DFT results

| Formula | Case | Method | Result | measured |
|---|---|---|---|---|
| Ca3Fe2Si3O12 garnet | - | r²SCAN+rVV10 | isotropic modulus of rigidity 88.6 GPa; E_iso 224 GPa; isotropic Poisson's ratio 0.265; single-crystal elastic constant C11 290 GPa; single-crystal elastic constant C12 93.5 GPa; single-crystal elastic constant C13 93.5 GPa | shear modulus 90 GPa (andradite, garnet, single crystal, 298 K, 96 mol% andradite), C11 289 GPa (andradite, garnet, single crystal, 298 K, 96 mol% andradite), C12 92 GPa (andradite, garnet, single crystal, 298 K, 96 mol% andradite) |
| rock salt SrTe | on the r2SCAN+rVV10 structure | PBE0 | theoretical electronic band gap 3.10 eV | smallest direct gap 3.6 eV (optical spectroscopy) |